DFT results

1. TiPtSi2 (Pmn21), Ta_Ti center, x_Ta = 12.5%: PBE unit cell dimension a 3.562 Å, length of lattice vector b 5.534 Å, length of lattice vector c 6.328 Å, average of the 10 shortest interatomic distances from the doping site 2.743 Å, lattice volume change on a per-atom basis 0.443 %
2. InGa2Al3P6 (P31m): PBE unit cell dimension a 6.816 Å, length of lattice vector c 6.463 Å
3. ZrHfCN (P4/mmm): PBEsol unit cell dimension a 3.239 Å, length of lattice vector c 4.579 Å
4. Pb5SnSe6 (P2/m), Ag substituting for Pb (site 3 of 3), 1 in 10: PBE unit cell dimension a 7.466 Å, length of lattice vector b 4.335 Å, length of lattice vector c 10.66 Å, average of the 6 shortest interatomic distances from the doping site 2.950 Å, lattice volume change on a per-atom basis -3.184 %
5. B20 RhSi, Ga_Si center, substitution level 1/16: PBE unit cell dimension a 4.730 Å, average of the 7 shortest interatomic distances from the doping site 2.590 Å, lattice volume change on a per-atom basis 0.709 %
6. K2Pb3C3O9F2 (P63/mmc): PBE+D3(BJ) unit cell dimension a 5.319 Å, length of lattice vector c 23.32 Å, ρ 5.335 g/cm3, mean distance to the closest neighbouring atom 1.716 Å, average spacing between neighboring layers 11.66 Å [experimental value: a = 5.299, c = 23.233 Å (293 K, diffraction)]
7. HfTiSO (P3m1): PBEsol unit cell dimension a 3.090 Å, length of lattice vector c 6.279 Å
8. GaAl2N3 (Pm): PBE unit cell dimension a 5.446 Å, length of lattice vector b 3.149 Å, length of lattice vector c 7.708 Å
9. ordered NbW0.5Mo0.5S4 (Pmm2): r²SCAN+rVV10 unit cell dimension a 3.257 Å, length of lattice vector b 12.12 Å, length of lattice vector c 5.649 Å
10. L11 PtCu: PBEsol unit cell dimension a 2.701 Å, length of lattice vector c 12.79 Å [experimental value: a = 2.7, c = 12.9 Å (L1_1 (rhombohedral, ordered))]
11. ScIrSi3 (I4mm): PBEsol unit cell dimension a 4.050 Å, length of lattice vector c 9.775 Å, ρ 6.658 g/cm3, mean distance to the closest neighbouring atom 2.433 Å, minimum distance between any two atoms 2.277 Å
12. Fe3NiB2 (Fmm2): PBEsol unit cell dimension a 4.168 Å, length of lattice vector b 7.048 Å, length of lattice vector c 7.086 Å, ρ 7.909 g/cm3, mean distance to the closest neighbouring atom 2.119 Å, minimum distance between any two atoms 2.084 Å
13. TiNb3Mo2C3 (P3m1), N_C center (next to 3 Mo and 3 Nb), x_N = 16.7%: r2SCAN unit cell dimension a 3.091 Å, length of lattice vector c 14.46 Å, average of the 6 shortest interatomic distances from the doping site 2.135 Å, lattice volume change on a per-atom basis -0.333 %
14. ordered Sc0.5Al0.5N (R-3m): PBEsol unit cell dimension a 3.032 Å, length of lattice vector c 14.68 Å, ρ 4.261 g/cm3, mean distance to the closest neighbouring atom 2.111 Å, minimum distance between any two atoms 2.085 Å
15. ordered Ga0.75Al0.25P0.5Sb0.5 (Cm): r2SCAN unit cell dimension a 15.18 Å, length of lattice vector b 4.090 Å, length of lattice vector c 7.088 Å
16. CrSe2 (P63/mmc), at a (0001) biaxial strain of +1%: rev-vdW-DF2 unit cell dimension a 3.227 Å, length of lattice vector c 12.69 Å